Simulation summary

Calculations on triclinic Na4O4Si (P-1) with HSEsol yield a calculated widest gap near the Fermi level of 4.910 eV and a calculated gap between filled and empty levels of 4.910 eV. With PBE0@PBE, we obtain for triclinic GeSi5 (P-1) a calculated widest gap near the Fermi level of 1.780 eV and a calculated gap between filled and empty levels of 1.780 eV. With PBEsol0, we obtain for In substituting for Si in GeSi2N4 (I-42d) (25% In) a calculated widest gap near the Fermi level of 2.547 eV, a calculated gap between filled and empty levels of 0.000 eV, a net spin moment of the cell of 1 μB and a largest spin moment on one atom of 0.189 μB. Measurements on Mg0.5Zn0.5O (alloy) find a band gap of 4.5 eV (film, metastable solid solution). With revPBE, we obtain for Ga substituting for Zn (site 3 of 3) in MgZnO2 (P3m1) (11.1% Ga) a calculated widest gap near the Fermi level of 1.181 eV and a calculated gap between filled and empty levels of 0.000 eV. Calculations on Sb substituting for Ge in Si3GeC4 (P-43m) (1 in 4) with r²SCAN+rVV10 yield a calculated widest gap near the Fermi level of 1.891 eV and a calculated gap between filled and empty levels of 0.000 eV. Calculations on a neutral F vacancy in Cs2LiGaF6 (P-3m1) (30-atom cell) with PBE0 yield a calculated widest gap near the Fermi level of 4.933 eV, a calculated gap between filled and empty levels of 2.841 eV, a net spin moment of the cell of 1 μB and a largest spin moment on one atom of 0.118 μB. Calculations on a N substitutional on O (site 3 of 5) in rhombohedral O9Sc4Y2 (R3) (x_N = 5.56%) with PBE0 (remark: doubtful) yield a calculated widest gap near the Fermi level of 3.462 eV. Calculations on monoclinic Al2As2Ga3P3 (Cm) with DFT-LDA yield a calculated widest gap near the Fermi level of 1.362 eV and a calculated gap between filled and empty levels of 1.362 eV. With HSEsol, we obtain for a sheet of Sb2S3 (under -0.5% of biaxial strain in its plane) a calculated widest gap near the Fermi level of 1.091 eV and a calculated gap between filled and empty levels of 1.091 eV. Experiment gives Mg3P2 (Ia-3) a band gap of 1.6 eV (approximate value). Calculations on Mg3P2 (Pn-3m) with r2SCAN meta-GGA yield a calculated widest gap near the Fermi level of 1.392 eV and a calculated gap between filled and empty levels of 1.392 eV. Measurements on undoped GeO2 (hexagonal, quartz type, P3121) find a band gap of 6.6 eV. Calculations on a neutral Ge vacancy in α-quartz GeO2 (P3_121) (27-atom supercell) with HSE06@PBE (remark: doubtful) yield a calculated widest gap near the Fermi level of 2.115 eV. Calculations on a Pb substitutional on Ga (site 1 of 2) in monoclinic Al3As6Ga2In (Pm) (1 out of 4) with HSE06 hybrid DFT yield a calculated widest gap near the Fermi level of 0.312 eV and a calculated gap between filled and empty levels of 0.000 eV. Experimentally, PbS0.5Se0.5 (alloy, Fm-3m) has a band gap of 0.33 eV (300 K). With WC, we obtain for Pb2SSe (R-3m) a calculated widest gap near the Fermi level of 0.293 eV and a calculated gap between filled and empty levels of 0.293 eV. When undoped BiLiO3 (Pccn) is measured, the optical gap is 1.63 eV (diffuse reflectance). Calculations on the neutral Li self-interstitial in rhombohedral BiLiO3 (R-3) (40-atom supercell) with AM05 yield a calculated widest gap near the Fermi level of 1.247 eV and a calculated gap between filled and empty levels of 0.000 eV. Measurements on O2Sn (phase not stated) find a band gap of 3.5 eV (before swift heavy ion irradiation). Calculations on tetragonal O2Sn (I-42d) with DFT (PBE) yield a calculated widest gap near the Fermi level of 2.265 eV and a calculated gap between filled and empty levels of 2.265 eV. Calculations on a neutral Ge vacancy (site 2 of 2) in monoclinic Ge2STe (Cm) (36-atom supercell under -2% (100) biaxial strain ({0001} of the parent hexagonal lattice)) with r2SCAN meta-GGA yield a calculated widest gap near the Fermi level of 0.353 eV and a calculated gap between filled and empty levels of 0.000 eV.